When niobium stannide (Pm-3m) (shear strain of +2.4% between the [001] and [110] directions) is calculated with PBEsol, the density of states within about 0.2 eV of the Fermi level is 0.994 states/eV per atom, the energy relative to the unstrained cell is 2.886 meV/atom and the shear stress is 2.098 GPa.
When Mo₃WSe₈ (Pmm2) (biaxially strained by +1.5% in the (010) plane, cell otherwise fixed) is calculated with PBE0, the theoretical smallest direct gap is 2.332 eV.
When MgCoO₂ (P3m1) is calculated with PBE (remark: not the ground state; without LO-TO splitting), the top optical phonon is 527 cm-1.
We ran PET-OMat-S (machine-learned potential) on C11b NbSi2 (I4/mmm) (-0.5% biaxial strain in the (001) plane) and found that its energy relative to the unstrained cell is 0.771 meV/atom and its mean in-plane stress, positive in tension is -1.664 GPa.
When lanthanum orthoferrite (Pm-3m) is calculated with PBEsol, the volume is 11 Å³/atom. In experiments on LaFeO3 (Pnma), the volume is 12.10 Å³/atom (50 K, diffraction).
When Ag₂MnGeS₄ (I-42m) is calculated with PBE (remark: not the ground state; doubtful: it includes the strain energy of another functional's geometry), the energy of formation is -0.2 eV/atom.
We ran rev-vdW-DF2 on germanium(IV) bromide (P-43m) (biaxially strained by +4.5% in the (001) plane, cell otherwise fixed) (remark: doubtful) and found that its hole mass (harmonic mean over directions) is 2.529 m_e.
When Ta₅WC₂N₄ (Cm) is calculated with PET-OMat-S (machine-learned potential), the shear modulus (Hill average) is 174.0 GPa, the Young's modulus (Hill average) is 437.9 GPa, the Poisson's ratio (Hill average) is 0.258, the longitudinal speed of sound in a polycrystal is 6.194 km/s, the transverse speed of sound in a polycrystal is 3.536 km/s and the elastic Debye temperature is 516.5 K.
We ran PBEsol on a sheet of WTeS and found that its theoretical smallest direct gap is 1.473 eV.
When AlCu (P-6m2) is calculated with PBEsol, the volume is 13 Å³/atom. As measured, AlCu (C2/m) has a volume of 14.03 Å³/atom (diffraction).
We ran PBE on Ni₅Te₈ (P-3m1) (-0.8% isotropic strain within the (11-20) plane) and found that its density of states within about 0.4 eV of the Fermi level is 0.601 states/eV per atom, its energy relative to the unstrained cell is 1.021 meV/atom and its mean in-plane stress, positive in tension is -0.874 GPa.
We ran LDA on MnFe₇ (P2/m) (+3% isotropic strain within the (001) plane) and found that its density of states within about 0.2 eV of the Fermi level is 1.099 states/eV per atom, its spin polarisation near the Fermi level is 42.16 % and its largest spin moment on one atom is 2.276 μB.
We ran r2SCAN+D4 on K₃NaTe₂O₆ (P-3) (-3.6% isotropic strain within the (0001) plane) and found that its hole mass (harmonic mean over directions) is 2.266 m_e, its energy relative to the unstrained cell is 15.66 meV/atom and its mean in-plane stress, positive in tension is -3.798 GPa.
When Y₃C₂Br (P-3m1) (-1.5% isotropic strain within the (0001) plane) is calculated with LDA, the lattice constant a is 3.562 Å, the lattice constant c is 9.876 Å, the density is 5.670 g/cm³, the mean distance to the nearest neighbour is 2.503 Å, the shortest distance from Br to its first shell of neighbours is 3.045 Å and the longest distance from Br to its first shell of neighbours is 3.045 Å.
When cuprous selenide (R-3m) is calculated with PBEsol+D3(BJ), the theoretical smallest direct gap is 0.564 eV. In experiments on Cu2Se (fluorite, Fm-3m), the band gap is 1.2 eV (300 K, direct, uncertain).
When galena (PbS) (Fm-3m) (+1.2% shear strain between [001] and [110]) is calculated with PBE, the energy relative to the unstrained cell is 0.247 meV/atom and the shear stress is 0.241 GPa.
We ran PBEsol on elpasolite dipotassium sodium aluminum hexafluoride (+3% isotropic strain within the (110) plane) and found that its energy relative to the unstrained cell is 5.556 meV/atom and its mean in-plane stress, positive in tension is 2.494 GPa.
When lanthanum monoselenide (Fm-3m) (cell parameters taken from LaS) is calculated with LDA (remark: without LO-TO splitting), the top optical phonon is 230 cm-1.
When MgPdTe₄ (P2₁/c) is calculated with PET-MAD-S 1.6 (machine-learned potential), the volume is 27 Å³/atom.
We ran HSE06 on Hf₂ZrTiO₈ (P-42m) (+0.75% isotropic strain within the (001) plane) and found that its theoretical smallest direct gap is 5.192 eV.
When stannite Cu2CdSnS4 (I-42m) (-2.4% biaxial strain in the (001) plane) is calculated with PBEsol, the energy relative to the unstrained cell is 6.034 meV/atom and the mean in-plane stress, positive in tension is -1.891 GPa.
We ran PBEsol on MgCuO2 (P-6m2) (+2% biaxial strain in the (0001) plane, other dimensions held) (remark: doubtful) and found that its energy relative to the unstrained cell is 5.984 meV/atom and its mean in-plane stress, positive in tension is 5.328 GPa.
We ran LDA on Hf4PtCd (C2/m) and found that its density of states within about 0.2 eV of the Fermi level is 0.629 states/eV per atom.
We ran TPSS on Pt2InAs (Pmn21) and found that its density of states within about 0.2 eV of the Fermi level is 0.284 states/eV per atom.